Simulation summary

Within DFT-r2SCAN, the (111) surface of NbW (Fd-3m) (7.4 Å film) is found to have a density of states within about 0.2 eV of the Fermi energy of 1.054 states/eV per atom.
Within DFT-PBEsol, a neutral La-on-Os antisite in LaOs2B2 (Fddd) (30-atom cell) is found to have a density of states within about 0.4 eV of the Fermi energy of 0.345 states/eV per atom.
a rhombohedral MoTa2HfC3(11-20) slab (R3m) (t_film = 4.7 Å) was studied in DFT-PBEsol, where its E_vac − E_F equals 3.90 eV.
Within DFT-PBEsol, cubic In3S4 (Fd-3m) is found to have an average volume per atom of 23.7 A^3/atom. Measurements on In3S4 (Fd-3m) find a volume of 22.02 Å³/atom (diffraction).
The point defect Fe_Pt⁰ in orthorhombic Ni3Pt2Fe3 (Pmmm) (cell size N_atoms = 32) was studied in DFT-PBEsol, where its density of states within about 0.4 eV of the Fermi energy equals 0.879 states/eV per atom, its spin polarization around the Fermi energy equals -38.33 %, its total magnetic moment per cell equals 46.59 Bohr magnetons and its largest single-site spin moment (m_max) equals 2.982 Bohr magnetons.
Within DFT-r2SCAN, Pd2Pt3Ni2 (Fmm2) (remark: doubtful) is found to have an average volume per atom of 13.9 A^3/atom.
Within HISS+SOC, a tetragonal HgTl2GeTe4(001) slab (I-42m) (t_film = 10.5 Å) is found to have a theoretical band gap of 0.00 eV.
Within DFT-r2SCAN, tetragonal TiHf4C5 (I4/m) is found to have an a of 7.247 Å and a c-axis lattice parameter of 4.594 Å.
Within DFT-PBEsol, Ba4Co4Si3Ge (I4mm) is found to have a ρ of 5.203 g/cm³, a ⟨d_NN⟩ of 2.585 Å, an a of 5.545 Å, a c-axis lattice parameter of 19.55 Å, a mean Si–neighbor distance (4 nearest neighbors) of 2.244 Å and a mean Ge–neighbor distance (4 nearest neighbors) of 2.321 Å.
trigonal PbThI6 (P-31c) was studied in DFT-r2SCAN, where its mean high-frequency relative permittivity equals 4.958 and its isotropically averaged refractive index n(λ → ∞) equals 2.227.
Within DFT-PBEsol, monoclinic GaAuAg2F6 (C2/m) is found to have an a of 6.981 Å, a lattice parameter b of 8.547 Å and a c-axis lattice parameter of 5.005 Å.
The (110) surface of Nb5Mo4Co (P4/mmm) (9.0 Å film) was studied in DFT-PBEsol, where its density of states within about 0.2 eV of the Fermi energy equals 0.911 states/eV per atom, its spin polarization around the Fermi energy equals -0.69 % and its largest single-site spin moment (m_max) equals 0.907 Bohr magnetons.